DFT results

[DFT (r2SCAN)] rhombohedral lanthanum ferrite (space group R3m, rhombohedral) (remark: doubtful): hole eff. mass (directional harmonic avg.) = 0.695 m₀
[GW (G₀W₀@PBE)] Ga2NP (space group P-4m2): calculated Eg (direct) = 1.076 eV
[DFT (r2SCAN)] orthorhombic Ti2CSi (space group Pmmn, orthorhombic), P = 3 GPa: density of states N(E) averaged over approximately EF ± 0.2 eV = 0.346 states/eV per atom
[PBE+D3(BJ)] orthorhombic ordered Hf0.5Ti0.5GeO4 (space group Pmm2, orthorhombic): effective mass of electrons = 0.39 m₀
[WC] Sr2ScNbO6 (space group Amm2), +1.5% biaxial strain in the (010) plane: calculated bandgap energy = 1.38 eV
[DFT (LDA)] trigonal SrZn2P2 (space group P-3m1, trigonal): calculated bandgap energy = 0.74 eV; vs measured: band gap 1.7 eV (powder, diffuse reflectance)
[DFT-PBE] monoclinic CsSbSe2 (space group P2/c, monoclinic): formation energy per atom = -0.71 eV atom⁻¹
[DFT (LDA)] CoAl (space group R-3m), spins ferromagnetic: density of states N(E) averaged over approximately EF ± 0.4 eV = 1.027 states/eV per atom, spin polarization ratio near the Fermi energy = -18.25 %, largest local magnetic moment (spin contribution) = 0.459 μB
[HSE06@PBE] TaAsO5 (space group Pnma), +1.2% shear strain between [100] and [001]: calculated Eg (direct) = 4.915 eV
[B3LYP] trigonal InGaAlP3 (space group P3m1, trigonal), using the InGaAlAs3 cell parameters: calculated Eg (direct) = 1.750 eV
[SevenNet-l3i5 (machine-learned potential)] monoclinic zinc tin nitride (space group P2_1/c, monoclinic): cell volume per atom = 14.6 Å^3/atom
[DFT (LDA)] cubic ordered Ge0.125Si0.875 (space group P-43m, cubic), (001)-plane biaxial strain: -3.6% (remark: without LO-TO splitting): highest Γ-point phonon frequency = 510 cm⁻¹
[DFT-PBE] tetragonal ordered Zr0.5Ti0.5O2 (space group I-4m2, tetragonal), +3% axial strain in the [001] direction: hole eff. mass (directional harmonic avg.) = 3.663 m₀, E(ε) − E(0) = 4.001 meV per atom, uniaxial stress (tension positive) = 3.425 GPa
[DFT-PBEsol] monoclinic ordered Ta0.75Nb0.25NO (space group Cm, monoclinic), (001)-plane biaxial strain: +2%: cell volume per atom = 13.8 Å^3/atom
[PET-OMAD-S+D3(BJ) (machine-learned potential)] tetragonal Cu4TiS4 (space group I-42m, tetragonal), (001)-plane biaxial strain: -1.5%: cell volume per atom = 15.9 Å^3/atom
[PBE+U] cadmium cobaltite spinel: cell volume per atom = 10.7 Å^3/atom
[PET-OMat-S (machine-learned potential)] CoPt3Si4 (space group Pm): cell volume per atom = 14.4 Å^3/atom
[DFT (LDA)] trigonal Ni4Cu3Al7 (space group P3m1, trigonal): total magnetic moment per atom = 0.09 μB per atom
[DFT-PBE] NbWReS6, two-dimensional structure, uniaxially strained in-plane by +1%, normal to a shortest lattice vector, remaining dimensions unchanged: CBM depth below vacuum = 4.47 eV
[DFT (r2SCAN)] trigonal AuIn2 (space group P-3m1, trigonal): elastic constant C13 = 54.59 GPa, elastic constant C33 = 101.8 GPa, elastic constant C44 = 15.37 GPa, Poisson's ratio (Voigt–Reuss–Hill average) = 0.396, longitudinal sound velocity vl (polycrystalline) = 2.458 km/s, polycrystalline transverse sound velocity = 1.022 km/s
[DFT-PBEsol] cubic tin (space group Fm-3m, cubic), +1.2% axial strain in the [111] direction (remark: doubtful: the k-mesh, or the interpolation on it, may be too coarse): cell volume per atom = 26.5 Å^3/atom; vs measured: unstrained Sn (I41/amd): volume 27.05 Å³/atom (diffraction)
[PET-OMat-S (machine-learned potential)] trigonal Cd3Zn3S5Se (space group P3m1, trigonal): cell volume per atom = 23.7 Å^3/atom
[optB88-vdW] hexagonal ordered MoS1.5Se0.5 (space group P-6m2, hexagonal): formation energy per atom = -0.99 eV atom⁻¹
[DFT (LDA)] Ce2RuAlO6 (space group P4/mmm) (remark: doubtful: it includes the strain energy of another functional's geometry): formation energy per atom = -2.94 eV atom⁻¹
[WC] bromargyrite (silver bromide): formation energy per atom = -0.37 eV atom⁻¹; vs measured: formation enthalpy -100.4 kJ/mol, or -0.5203 eV/atom (298.15 K)
[DFT-PBEsol] tetragonal Pt6ZnIn (space group P4/mmm, tetragonal): density of states N(E) averaged over approximately EF ± 0.2 eV = 0.862 states/eV per atom
[DFT-PBE] Ti2N2FBr, two-dimensional structure: calculated bandgap energy = 0.59 eV
[rigid-ion Morse (force field)] Ba2ZrTiO6 (space group P4/mmm), +3% uniaxial strain along [001]: cell volume per atom = 14.1 Å^3/atom
[DFT-PBEsol] cubic hafnium silicate (space group F-43m, cubic) (remark: doubtful: it includes the strain energy of another functional's geometry): formation energy per atom = -2.98 eV atom⁻¹; vs measured: HfSiO4 (hafnon (zircon structure), I41/amd): formation enthalpy -2050.6 kJ/mol (298 K, drop solution calorimetry)
[DFT-PBE] monoclinic ordered Cd2P3I0.5Cl0.5 (space group C2, monoclinic), (010)-plane biaxial strain: +0.8%: hole eff. mass (directional harmonic avg.) = 0.535 m₀, E(ε) − E(0) = 0.519 meV per atom, mean in-plane stress (negative in compression) = 0.557 GPa
[GFN1-xTB (tight binding)] orthorhombic NbW2MoSe8 (space group Imm2, orthorhombic), (010)-plane biaxial strain: +1.5%: density of states N(E) averaged over approximately EF ± 0.4 eV = 0.318 states/eV per atom, E(ε) − E(0) = 4.453 meV per atom, mean in-plane stress (negative in compression) = 2.389 GPa
[LAK] rhombohedral Li4SrP2 (space group R-3m, rhombohedral): cell volume per atom = 17.9 Å^3/atom